1. (2 0 1) Ti3SnO8 surface (P2/m): r2SCAN adsorption energy of intact H2 (r²SCAN) -0.18 eV
2. Zr9W4B (P63/mmc): LDA cell volume per atom 18.8 Å³/atom
3. BiSe2 (C2/m): vdW-DF-cx theoretical density 7.57 g/cm3, energy above the lowest-energy combination of other phases 19 meV atom⁻¹
4. PrIr3B2 (P6/mmm): PBEsol cell volume per atom 13.6 Å³/atom; vs measured: volume 13.60 Å³/atom (diffraction)
5. TmAgTe2 (P-421m): HSE06 (remark: 4f levels left out) calculated E_gap 1.39 eV
6. (0001) BiGaO3 surface (R3c): r2SCAN surface energy σ 1.04 J m⁻²
7. AlTiN2 (P4/mmm), face: (0 0 1): a learned potential, on slabs that it relaxed and DFT didn't area-weighted surface energy of the Wulff shape (MLIP-relaxed slabs, no DFT relaxation) 1.82 J m⁻², relative area of the predominant {hkl} family on the equilibrium crystal shape (ECS), from MLIP-optimized slabs without DFT reoptimization 61 %, flatness of the Wulff polyhedron based on surface slabs relaxed only with a machine-learned force field 1.01, equilibrium crystal shape (ECS) elongation from MLFF-relaxed slabs without DFT relaxation 1, sphericity Ψ of the Wulff construction from slabs optimized with a machine-learned interatomic potential and not with DFT 0.85, A({001})/A_total in the Wulff construction (slabs relaxed by MLIP only, not DFT) 26 %
8. La2Sn2O7 (P-1): r2SCAN magnetic moment per atom 0.00 Bohr magnetons per atom
9. CuMg2AlSe4 (I-42m): r2SCAN theoretical density 3.95 g/cm3, energy above the lowest-energy combination of other phases 18 meV atom⁻¹, cohesive energy (E_coh) 3.72 eV/atom
10. Ni2AuSn4 (R-3m): r2SCAN+rVV10 ΔHf -0.21 eV/atom
11. Nb6Cr7 (R-3m): PBEsol ΔHf 0.01 eV/atom
12. Li3Rh2Ga3 (R3m): r2SCAN magnetic moment per atom 0.00 Bohr magnetons per atom